{"formula": "SrZrO3 (strontium zirconate)", "sg": "C2/c, monoclinic", "case": "(001) facet, 5.5 Å film", "xc": "HSE", "calculated smallest direct gap [eV]": 4.806}
{"formula": "triclinic bismuth niobate", "xc": "B3LYP", "calculated largest Eg near the Fermi energy [eV]": 4.357, "calculated E_LUMO − E_HOMO [eV]": 4.357, "experiment": "band gap = 3.36 eV (powder, diffuse reflectance)"}
{"formula": "Ti5Cu2Ni", "sg": "I4/mmm, tetragonal", "xc": "mBEEF", "volume per atom [Å³/atom]": 14}
{"formula": "Ge2Si(110) surface", "sg": "Cmc21, orthorhombic", "case": "11.8 Å film, hydrogen-capped", "xc": "GGA-PBEsol", "ionisation energy [eV]": 4.4}
{"formula": "BaAgSn", "sg": "P4/nmm, tetragonal", "xc": "HSE", "density of states N(E) averaged over approximately EF ± 0.2 eV [states/eV per atom]": 0.510}
{"formula": "Ni2VPO7", "sg": "Cm, monoclinic", "case": "point defect v_Ni (q = 0), 33-atom cell", "xc": "r2SCAN+rVV10", "remark": "doubtful", "calculated largest Eg near the Fermi energy [eV]": 0.681}
{"formula": "Pt3In7", "sg": "Im-3m, cubic", "case": "point defect Al_Pt, 1 in 12", "xc": "MACE-MPA-0 (machine-learned potential)", "substitution energy E_sub [eV]": 1.8}
{"formula": "PtNi2Ga", "sg": "I-4m2, tetragonal", "case": "point defect Ga_Pt (q = 0), 32-atom cell", "xc": "GGA-PBEsol", "density of states N(E) averaged over approximately EF ± 0.4 eV [states/eV per atom]": 0.989}
{"formula": "Hf2Pt3S7Se3", "sg": "Cm, monoclinic", "case": "isolated sheet, 1 layer", "xc": "r2SCAN+D3(BJ)", "average nearest-neighbor distance [Å]": 2.454, "z_max − z_min of the atomic positions [Å]": 3.259, "a-axis length [Å]": 3.612, "cell parameter along the b axis [Å]": 30.52}
{"formula": "Nb2Rh(101) surface", "sg": "I4/mcm, tetragonal", "case": "6.0 Å film", "xc": "r²SCAN", "density of states N(E) averaged over approximately EF ± 0.2 eV [states/eV per atom]": 0.990}
{"formula": "Mg3CuO4", "sg": "Pm-3m, cubic", "xc": "r²SCAN", "D_calc [g/cm^3]": 4.518, "average nearest-neighbor distance [Å]": 2.096, "a-axis length [Å]": 4.192, "average distance from Mg to its 6 nearest neighbors [Å]": 2.096, "average distance from Cu to its 6 nearest neighbors [Å]": 2.096}
{"formula": "GdPdTl(10-10) surface", "sg": "P-62m, hexagonal", "case": "20.0 Å film", "xc": "HISS", "density of states N(E) averaged over approximately EF ± 0.2 eV [states/eV per atom]": 0.474, "near-EF spin polarization [%]": -9.22, "maximum site-projected spin moment [μ_B]": 7.200}
{"formula": "Sc4SiSe3(100) surface", "sg": "I4/mmm, tetragonal", "case": "10.8 Å film", "xc": "r²SCAN", "surface formation energy [J m⁻²]": 0.6}
{"formula": "CrRh2Sb", "sg": "I4/mmm, tetragonal", "case": "point defect Cu_Cr, 1 in 8", "xc": "GGA-PBEsol", "density of states N(E) averaged over approximately EF ± 0.4 eV [states/eV per atom]": 0.554, "near-EF spin polarization [%]": 6.53, "net spin magnetisation per cell [μ_B]": 3.618, "maximum site-projected spin moment [μ_B]": 2.966}
{"formula": "ScPd6Ge2", "sg": "P-62m", "xc": "r2SCAN+rVV10", "ΔHf [eV/atom]": -0.6}
{"formula": "Sc2Zn3Al(10-10) surface", "sg": "P63/mmc, hexagonal", "case": "9.1 Å film", "xc": "MS-B86bl", "density of states N(E) averaged over approximately EF ± 0.2 eV [states/eV per atom]": 0.899}